Calculated properties

BiSbSe3, nanosheet, uniaxially strained by +2% along a shortest lattice vector by HSE06@PBE → theoretical band gap 1.01 eV
tetragonal W3MoGeSi7 in I4mm by GGA-PBEsol → theoretical band gap 0.00 eV
orthorhombic NbTiSi4 in Amm2 by AM05 → theoretical band gap 0.00 eV
PbBiFeTiO6 in Imm2 by GGA-PBEsol → theoretical band gap 0.51 eV
zinc-blende AlAs in F-43m, under an applied pressure of 2 GPa by GGA-PBEsol → theoretical band gap 1.29 eV [measured: AlAs (F-43m) at ambient pressure: band gap = 2.16 eV (approximate)]
orthorhombic NaInOS in Pmm2 by HSE06 hybrid DFT → theoretical band gap 1.23 eV
rhombohedral Ti4WC5 in R-3m, +2% strain applied along the [0001] axis by rSCAN → theoretical band gap 0.00 eV
cubic MgZnAl4O8 in F-43m by GGA-PBE → theoretical band gap 4.31 eV
hexagonal YSeH in P-6m2, +2.4% strain applied along the [11-20] axis by GW (G₀W₀@PBE) → theoretical band gap 2.26 eV
orthorhombic InSbPAs in Pmm2, ε_biax = +0.75% in the (010) plane by GGA-PBEsol → theoretical band gap 0.00 eV
orthorhombic CuInSSe in Pmm2, -0.75% strain applied along the [100] axis by GGA-PBEsol → theoretical band gap 0.00 eV [measured: unstrained CuInSSe (alloy, I-42d): band gap = 1.2 eV]
rhombohedral PbSi5N8 in R-3m by HSE06@PBE → theoretical band gap 2.22 eV
monoclinic SnZn4SSe4 in C2/m by GGA-PBEsol → theoretical band gap 0.00 eV
monoclinic GeSi2O6 in C2, +2.4% (001) biaxial strain, out-of-plane dimension fixed by HSE06 hybrid DFT → theoretical band gap 6.63 eV
trigonal Mg2STe in P3m1, ε_biax = +2% in the (0001) plane by HSEsol → theoretical band gap 2.50 eV
cubic perovskite SrZrO3, at 5 GPa, starting from the Pm-3m structure by r2SCANh → theoretical band gap 4.84 eV
orthorhombic FeCoSeTe in Pmm2, -2.25% (001) biaxial strain, out-of-plane dimension fixed by rev-vdW-DF2 → theoretical band gap 0.00 eV
monoclinic MoReC2Te2 in P2/m by GGA-PBE → theoretical band gap 0.00 eV
Ga2Al2P3As in Amm2 by DFT-LDA → theoretical band gap 1.24 eV
orthorhombic Ti3TaAl8 in Imm2, ε_biax = +1% in the (010) plane by GGA-PBEsol → theoretical band gap 0.00 eV
monoclinic Pd2TeSe3 in P21, +1% strain applied along the [001] axis by GGA-PBEsol → theoretical band gap 0.00 eV
orthorhombic TiNbAl4 in Amm2 by GGA-PBE → theoretical band gap 0.00 eV
Ga3AsSb2 in Imm2, -2.4% uniaxial strain along [100] by B3LYP (remark: doubtful: the step to a band edge, which was taken from another method's bands, may not hold here) → theoretical band gap 0.00 eV
SrHfSe6, nanosheet by r2SCAN meta-GGA → theoretical band gap 0.00 eV